Simulation summary

Task: estimate the DFT-r2SCAN result for IrPd2Sb (space group F-43m, cubic).
Answer: net magnetic moment μ 0.00 Bohr magnetons per atom

Task: estimate the HSE06+D3 result for ZrSe2 (space group P-3m1).
Answer: calculated minimum direct band gap 1.55 eV, ρ_calc 5.80 g/cm³ and E_compound − E_competing phases -86 meV per atom
Measurements on it find a smallest direct gap of 1.61 eV and a density of 5.48 g/cm³ (hexagonal).

Q: What does DFT-HSE06 give for B8 MgTe?
A: The V/N is 27.4 Å^3/atom.
Experiment gives MgTe (P63mc) a volume of 33.00 Å³/atom (diffraction).

Q: What does DFT-r2SCAN give for V3AgS6 (space group P31m, trigonal)?
A: The V/N is 20.1 Å^3/atom.

Q: What does DFT-PBE give for GaAuDy (space group Pnma, orthorhombic)?
A: The ρ_calc is 11.38 g/cm³, the E_compound − E_competing phases is -41 meV per atom and the density of states at the Fermi level is 0.45 per eV per atom.

Q: What does rev-vdW-DF2 give for TaScC (space group P3m1, trigonal)?
A: The V/N is 15.0 Å^3/atom.

Q: What does HSEsol give for SrLiSF (space group P4/nmm, tetragonal)?
A: The enthalpy of formation is -2.69 eV atom⁻¹.

Task: estimate the DFT-r2SCAN result for NiSiP2 (space group Immm, orthorhombic).
Answer: net magnetic moment μ 0.00 Bohr magnetons per atom